DFT results

Task: estimate the LDA result for MgZnSn2O6 [R3, no. 146].
Answer: hole mass (harmonic mean over directions) 1.987 m_e

Q: What does r2SCAN+D3(BJ) give for 3R-GaSe ((0001)-plane biaxial strain: +2.4%, cell clamped out of plane)?
A: The mean electron effective mass is 0.13 m_e.
Experimentally, unstrained GaSe (hexagonal, P63/mmc) has an electron mass of 0.5 m_e (in the basal plane).

Task: estimate the PBEsol result for Ba2ZnTeO6 [Fm-3m, no. 225] (+1% equibiaxial strain in (001)).
Answer: density 6.880 g/cm³, mean distance to the nearest neighbour 2.150 Å, shortest distance from O to its first shell of neighbours 1.954 Å, longest distance from O to its first shell of neighbours 2.158 Å and strain normal to the (001) plane -1.188 %

Task: estimate the PBEsol result for Ni ((001)-plane biaxial strain: +1.5%, cell clamped out of plane).
Answer: net magnetic moment 0.67 μB/atom
Measurements on unstrained Ni (Fm-3m) find a saturation moment per atom of 0.6 μB (bulk value).

Q: What does PBE+D3(BJ) give for Hf3TiS8 [P2/m, no. 10] ((001)-plane biaxial strain: +1.5%, cell clamped out of plane)?
A: The calculated smallest direct gap is 0.382 eV.

Task: estimate the PET-MAD-S 1.6 (machine-learned potential) result for a sheet of TaMoSe4 (-3% uniaxial strain in its plane, at right angles to a shortest lattice vector).
Answer: lowest optical phonon at the zone centre (negative if imaginary) 90.88 cm⁻¹

Q: What does rev-vdW-DF2 give for WNbAl10 [P312, no. 149] ([0001] axis strained uniaxially by -1%) (remark: doubtful)?
A: The density of states within about 0.4 eV of the Fermi level is 0.295 states/eV per atom.

Task: estimate the r²SCAN result for Nb3Ag [Pm-3m].
Answer: lowest optical phonon at the zone centre (negative if imaginary) 138.4 cm⁻¹

Task: estimate the rev-vdW-DF2 result for SnGe3SSe3 [Pm, no. 6] ([010] axis strained uniaxially by +1.2%).
Answer: energy relative to the unstrained cell 0.531 meV/atom and uniaxial stress, positive in tension 0.615 GPa

Q: What does MACE-MPA-0 (machine-learned potential) give for S [P3121, no. 152] (remark: doubtful: it relaxed to a cell whose proportions differ from the given one's by over 8%; without LO-TO splitting)?
A: The highest zone-center phonon frequency is 463 cm-1.
As measured, S (Fddd) has a highest zone-centre phonon of 476.8 cm⁻¹ (vibrational spectroscopy below 20 K).

Q: What does r2SCAN+D3(BJ) give for In2Ge2O7 [Fd-3m] (at 4 GPa)?
A: The volume is 10.3 Å³/atom.
In the lab, In2Ge2O7 (C2/m) at ambient pressure shows a volume of 12.73 Å³/atom (300 K, diffraction).

Task: estimate the PBE result for FeIrNi2 [Pmm2, no. 25] (remark: doubtful).
Answer: density of states within about 0.2 eV of the Fermi level 1.083 states/eV per atom

Task: estimate the PBE result for HfSiC2 [P63mc].
Answer: elastic constant C13 115.0 GPa, elastic constant C33 266.3 GPa and elastic constant C44 32.45 GPa

Q: What does PBE give for Sc2GaAl2As5 [Imm2, no. 44] (remark: doubtful: it includes the strain energy of another functional's geometry)?
A: The formation energy is -0.57 eV/atom.

Task: estimate the MACE-MPA-0 (machine-learned potential) result for NaLaHf2O6 [Fm-3m, no. 225].
Answer: volume 13.8 Å³/atom

Q: What does PBEsol give for Mn2TlP3 [P-6m2, no. 187] (pressurized to 9 GPa)?
A: The calculated band gap is 0.00 eV.

Task: estimate the HSE06@PBE result for GaBN2 [P-62m, no. 189] (pressurized to 1 GPa).
Answer: calculated band gap 3.42 eV

Q: What does HSE06@PBE give for MgZn3O4 [Amm2, no. 38] ([010] axis strained uniaxially by -3%)?
A: The calculated smallest direct gap is 2.950 eV.
Measurements on Mg0.25Zn0.75O (alloy, wurtzite, P63mc) find a band gap of 3.8 eV (film, 300 K, optical absorption).

Task: estimate the revPBE result for rock salt ScSb.
Answer: volume 26.0 Å³/atom
In experiments on ScSb (Fm-3m), the volume is 25.14 Å³/atom (diffraction).

Task: estimate the PBEsol result for In2GaAlP4 [Pmm2, no. 25].
Answer: formation energy -0.33 eV/atom

Q: What does rev-vdW-DF2 give for Ga5PSb4 [P4/mmm, no. 123]?
A: The volume is 22.1 Å³/atom.

Q: What does PBEsol give for CoAgAl2 [P4/mmm]?
A: The density of states within about 0.2 eV of the Fermi level is 0.338 states/eV per atom, the mean Fermi velocity is 6.258 10⁵ m/s, the spin polarisation near the Fermi level is 7.54 %, the shear modulus (Hill average) is 60.91 GPa, the Young's modulus (Hill average) is 159.1 GPa and the elastic constant C11 is 238.6 GPa.

Q: What does PBE0@PBE give for Si3GeN4SeO [P1] (-1.5% biaxial strain in the (100) plane)?
A: The calculated smallest direct gap is 5.755 eV.

Q: What does PBEsol give for InGaZnO4 [R3m, no. 160] ([11-20] axis strained uniaxially by +1%) (remark: doubtful)?
A: The hole mass (harmonic mean over directions) is 1.002 m_e.